Calculated properties

Within LDA, MnVSi2 [P21] is found to have a computed energy gap of 0.0 eV.
A 2D sheet of BiSbTe3 [R3m] (2 monolayers) was studied in PET-OMAD-S+D3(BJ) (machine-learned potential), where its cleavage energy Ecl equals 0.8 J m-2.
ordered ScGa0.5Al0.5S3 [Cm] was studied in PET-MAD-S 1.6 (machine-learned potential), where its G_Hill equals 25.15 GPa, its isotropic Young's modulus in the Voigt–Reuss–Hill (VRH) scheme equals 63.40 GPa and its max. Γ phonon freq. (computed cell) equals 450.9 cm^-1.
Within LDA, a 2D sheet of aluminium oxychloride [Pmmn] (3 monolayers) is found to have an electron affinity of 2.1 eV.
Within HSE03, the (001) surface plane of cotunnite-type thorium(IV) sulfide (film 4.3 angstroms in thickness) is found to have an electron affinity of 3.4 eV.
Within GGA-PBE, Cd at the In position (site 2 of 3) in ordered In0.75Ga0.25P0.5As0.5 [P1] (1/12 substitution) is found to have a lattice constant a of 4.187 angstrom, a cell parameter along the b axis of 7.266 angstrom, a cell parameter along the c axis of 7.359 angstrom, an average distance from the dopant site to its 4 nearest neighbors of 2.606 angstrom and a change in average atomic volume of -0.587 %.
LCO [P4/mmm] was studied in SevenNet-0 (machine-learned potential), where its atomic volume equals 9 Å3/atom. Measurements on LiCoO2 (R-3m) find a volume of 8.04 Å³/atom (298 K, diffraction).
ordered Ga2Te0.5S1.5Se [P1] was studied in GGA-PBEsol, where its CBM effective mass equals 0.17 m_e.
Cd at the In position (site 1 of 2) in In2GaSb3 [P3m1] (1/8 substitution) was studied in GGA-PBEsol, where its lattice constant a equals 4.495 angstrom, its cell parameter along the c axis equals 11.12 angstrom, its average distance from the dopant site to its 4 nearest neighbors equals 2.755 angstrom and its change in average atomic volume equals -0.623 %.
Within PET-OMat-S (machine-learned potential), a neutral Ru vacancy (site 2 of 2) in Ru4Ge3C [R3] (32-site supercell, all Δμ = 0 relative to the elemental phases) is found to have an energy of formation of 1.2 eV.
Within HSE06@PBE, the (010) surface plane of SnSi2Ge3 [Imm2] (H-terminated 6.1 Å slab) is found to have a valence band maximum below the vacuum level of 4.6 eV.
Within CHGNet 0.3.0 (machine-learned potential), the (111) surface plane of titanium [Fm-3m] (film 9.5 angstroms in thickness) is found to have a surface formation energy of 0.6 J m-2. As measured, Ti (phase not stated) has a mean surface energy of 1.7 J/m² (high temperature, printed temperature unit doubtful).
Within GGA-PBEsol, a substitutional Mg impurity in hcp cadmium metal (+2% biaxial strain in the (0001) plane, 1/36 doping) (remark: doubtful: it includes the strain energy of another functional's geometry) is found to have a substitution energy of -0.2 eV.
Within PBE+D3(BJ), a 2D sheet of LaZrBr2 [R3m] (2 monolayers) is found to have a N(E) within ~0.2 eV of EF of 1.133 states/eV per atom.
Within GGA-PBEsol, ordered YSc2In0.5Ga0.5N4 [Fmm2] is found to have a density ρ of 5.649 g/cm³, an avg. NN distance rNN of 2.194 angstrom, a lattice constant a of 6.497 angstrom, a cell parameter along the b axis of 9.107 angstrom, a cell parameter along the c axis of 13.00 angstrom and an In–neighbour distance averaged over the 6 closest atoms of 2.369 angstrom.
Sc2Ta2GaAs [F222] was studied in r²SCAN+D3(BJ) (remark: doubtful), where its N(E) within ~0.2 eV of EF equals 0.300 states/eV per atom.
The (11-20) surface plane of ordered Sn0.75Si0.25 [P3m1] (H-terminated 8.8 Å slab) was studied in GGA-PBEsol, where its electron affinity equals 3.5 eV.
Within GGA-PBEsol, the (11-20) surface of CuCrS2 [R3m] (6.9 Å film) is found to have an avg. NN distance rNN of 2.227 angstrom, a z_max − z_min of the slab's atomic positions of 5.472 angstrom and a shortest nearest-neighbor distance of 2.172 angstrom.
Within vdW-DF2, ordered Na0.5Li0.5LaTi2O6 [I4/mmm] (remark: doubtful) is found to have a CBM effective mass of 0.65 m_e.
Within AM05, the (100) surface of Pb5S4Se [Immm] (8.6 Å film) (remark: doubtful: it includes the strain energy of another functional's geometry) is found to have a surface formation energy of 0.3 J m-2.
Within PW91, fcc elemental silver is found to have a N(E) within ~0.4 eV of EF of 0.272 states/eV per atom.
Within rSCAN, Bi2Ge2O7 [Fd-3m] is found to have a CBM effective mass of 0.57 m_e.
Within SevenNet-l3i5 (machine-learned potential), Lu2MgS4 thiospinel is found to have an atomic volume of 24 Å3/atom. In experiments on it, the volume is 23.44 Å³/atom (diffraction).
The (110) surface plane of LaGaSb2 [C2221] (film 8.5 angstroms in thickness) was studied in r²SCAN (remark: doubtful), where its N(E) within ~0.2 eV of EF equals 0.327 states/eV per atom.